* CrCa2O4 [I4/mmm], under +4.5% shear between [110] and [001]: DFT (r2SCAN) density of states within about 0.2 eV of the Fermi level 0.354 states/eV per atom, spin polarisation near the Fermi level 100 %, largest spin moment on one atom 1.942 μB, energy relative to the unstrained cell 6.709 meV/atom, shear stress 4.086 GPa
* ilmenite-type ZnSnO3 [R-3]: PET-OMat-S+D3(BJ) (machine-learned potential) volume 11.7 Å³ per atom
* Ga2Te3 [Fddd], cell parameters taken from Sc2Te3: DFT (r2SCAN) density of states within about 0.4 eV of the Fermi level 0.343 states/eV per atom
* ordered GaSe0.5S0.5 [R3m], biaxially strained by +2% in the (0001) plane: rev-vdW-DF2 (remark: without LO-TO splitting) top optical phonon 314 cm⁻¹ [experimental value: unstrained GaSe0.5S0.5 (alloy, layered hexagonal, P63/mmc): highest zone-centre phonon = 340 cm⁻¹ (Raman spectroscopy)]